Within GGA-PBEsol, InGaSb2 in P3m1 ((1+1) SL) is found to have a D_calc of 5.665 g/cc, a mean NN distance of 2.694 angstrom, a lattice parameter a of 4.444 angstrom, a unit cell dimension c of 7.337 angstrom, a mean Ga–neighbor distance (4 nearest neighbors) of 2.686 angstrom and a mean In–neighbor distance (4 nearest neighbors) of 2.779 angstrom.
A sheet of PbSb2Te4 (two layers, parallel, Te over a deeper Te) was studied in HSEsol, where its computed minimum direct band gap equals 0.614 eV.
A nanosheet of Sc2SeTe2 (2L, θ = 180°, Te atop Se) was studied in HSE03 (remark: doubtful), where its E_vac − E_CBM equals 4.7 eV.
Within PBE+D3(BJ), WMoSe2S2 in P3m1 ((4+4) SL) is found to have a D_calc of 7.497 g/cc, a mean NN distance of 2.468 angstrom, a lattice parameter a of 3.212 angstrom, a unit cell dimension c of 24.88 angstrom, a mean S–neighbor distance (3 nearest neighbors) of 2.417 angstrom and a mean Se–neighbor distance (3 nearest neighbors) of 2.520 angstrom.
MoWGe2Si2 in Cmmm ((1+1) SL) was studied in GGA-PBE, where its enthalpy of formation equals -0.2 eV/atom.
Within r²SCAN, rock-salt HgO in Fm-3m (remark: doubtful: the average over energy may be far from the value at the Fermi level itself, and can even change the other way) is found to have a DOS near EF (about ±0.4 eV) of 0.161 states/eV per atom.
Within PW91, MgCdZn2O4 in P3m1 ((1+1) SL) is found to have an electron effective mass of 0.17 m_0.
Mo2PtAg in Pmm2 was studied in MACE-MPA-0 (machine-learned potential), where its enthalpy of formation equals 0.1 eV/atom.
Within GGA-PBE, La2Y2SbBi3 in P4/mmm ((1+1) SL) is found to have a D_calc of 7.388 g/cc, a mean NN distance of 3.227 angstrom, a lattice parameter a of 6.476 angstrom, a unit cell dimension c of 6.454 angstrom, a mean La–neighbor distance (6 nearest neighbors) of 3.234 angstrom and a mean Y–neighbor distance (6 nearest neighbors) of 3.234 angstrom.
Sn2Pb2Se2TeS in P4/mmm ((2+2) SL) was studied in SCAN (remark: doubtful: it includes the strain energy of another functional's geometry), where its enthalpy of formation equals -0.4 eV/atom.
Within PET-OMat-S (machine-learned potential), In3GaP4 in R3m is found to have a volume of 25 Å³ per atom.
C15 YIr2 was studied in PET-OMat-S (machine-learned potential), where its volume equals 18 Å³ per atom. In the lab, it shows a volume of 17.58 Å³/atom (diffraction).
Within PET-OMAD-S+D3(BJ) (machine-learned potential), a nanosheet of ScBiSe2Te (bilayer, twist angle 180°, Te above subsurface Se) is found to have a bilayer binding energy of 0.687 J m-2.
Within GGA-PBEsol, LiGaSeS in P2/m ((1+1) SL) is found to have a mh* (harmonic average over directions) of 0.429 m_0.
Within rev-vdW-DF2, SnPtSe2S2 in P2/m ((4+4) SL) is found to have an electron effective mass of 0.33 m_0.
Within PET-OMat-S (machine-learned potential), Al2PAs in P-4m2 is found to have a volume of 22 Å³ per atom.
A nanosheet of WSSe was studied in r2SCAN+D3(BJ)+SOC (remark: doubtful), where its E_vac − E_CBM equals 3.4 eV.
Ag2YInTe4 in I-4 (1 + 1 superlattice) was studied in LDA, where its enthalpy of formation equals -0.4 eV/atom.
A nanosheet of SnS2 was studied in HSE, where its computed minimum direct band gap equals 2.713 eV.
Within PBE+D2, a nanosheet of MoSe2 is found to have an E_vac − E_CBM of 3.7 eV.
Ni2Cu2AlIn in P3m1 ((2+2) SL) was studied in PW91, where its DOS near EF (about ±0.4 eV) equals 0.634 states/eV per atom.
MnCoAs in F-43m was studied in PET-OMat-S (machine-learned potential), where its volume equals 14 Å³ per atom.
Within PBEsol+D3(BJ), a sheet of In2SeS (two layers, parallel, S over a hollow) is found to have a bilayer binding energy of 0.468 J m-2.
Ga2AlInN2As2 in P3m1 (1 + 1 superlattice) was studied in PET-OMat-S (machine-learned potential), where its K0 equals 76 GPa.